Computed values

Ga in P-1; SG4; calculated electronic band gap 0.00 eV [experimental value: Ga (Cmce): band gap = 0 eV (a metal, no gap)]
CaGeIn2Si in C2/m; optB86b-vdW; calculated electronic band gap 0.00 eV
CuLuSe2 in Pnma; HSE06; calculated electronic band gap 2.27 eV
P2ScTa in R-3m, keeping the ScZrP2 lattice; HSE06; calculated electronic band gap 0.00 eV